Simulation summary

Within HSE06@PBE, Ge1 Se2 [Ibam] (on the lattice of SiSe2) is found to have a calculated bandgap energy of 1.22 eV. Measurements on unstrained Ge1 Se2 (amorphous) find an optical gap of 2.2 eV (optical absorption).
Cd1 S3 Se1 Zn3 [Pm] (+1.5% biaxial strain in the (001) plane, other dimensions held) was studied in GGA-PBEsol, where its strain energy per atom equals 4.177 meV/atom and its mean biaxial stress (tension positive) equals 2.276 GPa.
Within GGA-PBEsol, ordered Zr0.125Hf0.875Si [Cmmm] is found to have a formation energy from the elements of -0.55 eV/atom.
Within CHGNet 0.3.0 (machine-learned potential), ordered W0.5Mo0.5Si2 [Cmme] (+1% biaxial strain in the (010) plane) is found to have a V/N of 13.8 Å³/atom.
Nb1 O6 Ru1 Sr2 [I4/m] (+1.5% biaxial strain in the (001) plane, other dimensions held) was studied in GGA-PBEsol, where its mean distance to the closest neighbouring atom equals 2.130 angstrom, its shortest center-to-vertex distance in the Sr coordination polyhedron equals 2.697 angstrom and its maximum distance from Sr to its first-shell neighbors equals 2.948 angstrom.
ordered Cd0.5Hg0.5Se [P-4m2] (+1% biaxial strain in the (001) plane) was studied in r²SCAN, where its strain energy per atom equals 0.609 meV/atom and its mean biaxial stress (tension positive) equals 0.385 GPa.
Within GGA-PBE, Cu2Cd2N [P4/mmm] (at 3 GPa) is found to have an average DOS within approximately ±0.2 eV of the Fermi level of 0.352 states/eV per atom.
Ru2 Ti1 W1 [P4/mmm] was studied in GGA-PBE, where its formation energy from the elements equals -0.28 eV/atom.
Within rev-vdW-DF2, ordered W0.25Mo0.75Se2 [Pmm2] (on the lattice of WMo3S8) is found to have a calculated smallest direct gap of 0.742 eV.
layered LiNiO2 [R-3m] (-1.5% biaxial strain in the (0001) plane) was studied in GGA-PBE, where its calculated bandgap energy equals 0.00 eV. As measured, unstrained LiNiO2 (R-3m) has a band gap of 0.4 eV (powder).
Ca3 N4 Sr1 Zn2 [Amm2] was studied in PET-MAD-S 1.6 (machine-learned potential), where its formation energy from the elements equals -0.84 eV/atom.
Ca2 La1 O6 Ru1 [R-3] was studied in r²SCAN, where its V/N equals 14.1 Å³/atom.
Within GGA-PBE, Pt5CoAl6 [Cmmm] is found to have a ρ of 11.53 g/cm³, a mean distance to the closest neighbouring atom of 2.583 angstrom, a lattice constant a of 4.404 angstrom, a lattice parameter b of 13.33 angstrom, a lattice constant c of 5.869 angstrom and a mean distance between the platinum site and the 8 closest atoms of 2.665 angstrom.
B1 N2 Sc1 [P-4m2] was studied in GGA-PBE (remark: without LO-TO splitting), where its highest-frequency Γ mode without LO–TO splitting equals 778 cm⁻¹.
C2 Co3 Fe3 Mg2 [P4mm] (+0.5% uniaxial strain along [110]) was studied in DFT-LDA, where its average DOS within approximately ±0.2 eV of the Fermi level equals 0.813 states/eV per atom, its spin polarisation in the vicinity of the Fermi level equals -60.89 % and its maximum local spin moment equals 1.362 Bohr magnetons.
SnSiO4 [P2] (-2% biaxial strain in the (001) plane) was studied in HSE03, where its calculated bandgap energy equals 4.17 eV.
Within rVV10, O2 W1 [R3m] (remark: without LO-TO splitting) is found to have a highest-frequency Γ mode without LO–TO splitting of 694 cm⁻¹.
Al1 C2 V3 [P6_3/mmc] was studied in GGA-PBEsol, where its formation energy from the elements equals -0.60 eV/atom.
Within r2SCAN+D3(BJ), Al1 B7 P8 [Pmm2] is found to have a V/N of 17.1 Å³/atom.
Ba4Ti3O10 [Cmce] (at 3 GPa) was studied in r²SCAN, where its maximum distance from Ba to its first-shell neighbors equals 2.844 angstrom and its volume change equals -2.255 %.
Within GFN1-xTB (tight binding), Sn5Si3 [P3m1] (+1.5% biaxial strain in the (0001) plane) is found to have a V/N of 29.7 Å³/atom.
Within r²SCAN, Mg [Im-3m] is found to have an average DOS within approximately ±0.2 eV of the Fermi level of 0.400 states/eV per atom.
Within revTPSS, 15R-SiC [R3m] (+2.4% biaxial strain in the (0001) plane) is found to have an electron effective mass of 0.33 mₑ. As measured, unstrained SiC (15R, R3m) has an electron mass of 1 m_e.
O4 Sn3 Zn1 [Pmm2] (+3% biaxial strain in the (001) plane) was studied in PBE+D3, where its strain energy per atom equals 13.94 meV/atom and its mean biaxial stress (tension positive) equals 3.966 GPa.
Ge3 Pb1 Si2 [C222] (+1.5% biaxial strain in the (010) plane) was studied in GGA-PBE, where its maximum distance from Pb to its first-shell neighbors equals 2.712 angstrom and its out-of-plane strain normal to (010) equals -1.194 %.
Sb1 Sc1 Te3 [P3m1] was studied in PET-OMAD-S+D3(BJ) (machine-learned potential), where its V/N equals 31.9 Å³/atom.
ZnPbSSe [P3m1] was studied in PET-OMAD-S (machine-learned potential), where its lowest optical phonon frequency at Γ (imaginary shown as negative) equals 25.43 cm⁻¹.
Within GGA-PBEsol, a free-standing 2D crystal of Bi2 Ge1 Te4 is found to have an IP of 5.17 eV.
Within GGA-PBE, B20 MnSi is found to have an average DOS within approximately ±0.2 eV of the Fermi level of 0.596 states/eV per atom, a spin polarisation in the vicinity of the Fermi level of -50.92 % and a maximum local spin moment of 1.041 Bohr magnetons. When MnSi (P213) is measured, the ordered moment is 0.4 μB (B20, for Mn, approximate, low-temperature helical phase).
W2SeTe3 [P-3m1] (P-3m1 order with 5% unlike pairs) was studied in r2SCAN+rVV10, where its V/N equals 24.4 Å³/atom.
Cd2 Co3 Cu3 N2 [P-4m2] (+1.6% biaxial strain in the (001) plane) was studied in GGA-PBEsol, where its magnetization M equals 0.19 μB/atom.
Re1 S3 Se1 Sn1 [P3m1] was studied in r2SCAN+D3(BJ), where its average DOS within approximately ±0.2 eV of the Fermi level equals 0.363 states/eV per atom.